First-principles data

Within GGA-PBE, Mg2ZnO3 (P-3m1) (+1% uniaxial strain along [0001]) is found to have an elastic strain energy of 0.781 meV per atom and a σ (uniaxial, tension positive) of 2.825 GPa.

PbZnSeTe (P3m1) was studied in r2SCAN meta-GGA, where its calculated lowest direct bandgap equals 1.432 eV.

Measurements on Se (P3221) find a volume of 27.26 Å³/atom (diffraction). t-selenium was studied in PBE+D3(BJ) (remark: doubtful: it relaxed to a cell whose proportions differ from the given one's by over 8%), where its atomic volume equals 24 Å3/atom.

lutetium scandium tantalum selenide (LuScTa2Se8) (Cm) (+3% biaxial strain parallel to (010), zero out-of-plane strain) was studied in GGA-PBE, where its mean nearest-neighbour distance equals 2.537 Å, its minimum distance from Se to its nearest neighbors equals 2.344 Å and its longest Se bond length in the first coordination shell equals 2.943 Å.

Within HSE03, a sheet of Mo4SSeTe6 (remark: doubtful: this k-mesh is coarse for a metal) is found to have an electron work function of 4.9 eV.

Within DFT-LDA, the Fe-Ga-Sn compound Fe6GaSn (P4/mmm) (+2.25% shear deformation between [100] and [001]) is found to have a N(E) within ~0.2 eV of E_F of 0.535 states/eV per atom, an electron spin polarization in an energy window around E_F of -55.16 % and a max. atomic spin moment m_s of 2.372 Bohr magnetons.

Measurements on LiNbO3 (R3c) find a volume of 10.62 Å³/atom (293 K, diffraction). LiNbO3 (P4/mbm) was studied in MACE-MPA-0 (machine-learned potential), where its atomic volume equals 12 Å3/atom.

Within HSE06@PBE, BaSrHfSnO6 (F-43m) (-0.75% uniaxial strain along [110]) is found to have a calculated lowest direct bandgap of 5.967 eV.

SnGePb6 (P-42m) (at a pressure of 6 GPa) was studied in r2SCAN meta-GGA, where its N(E) within ~0.2 eV of E_F equals 0.151 states/eV per atom.

SiSn (R3m) was studied in GGA-PBEsol, where its atomic volume equals 27 Å3/atom.

calcium lanthanum aluminum oxide (CaLaAlO4) (I4mm) was studied in GGA-PBEsol, where its atomic volume equals 12 Å3/atom.

In experiments on CdS (wurtzite, zincblende), the hole mass is 0.8 m_e (300 K). Within GGA-PBEsol, cadmium sulphide (CdS) (P3m1) is found to have a harmonic average of the effective mass of holes over crystal directions of 0.285 mₑ.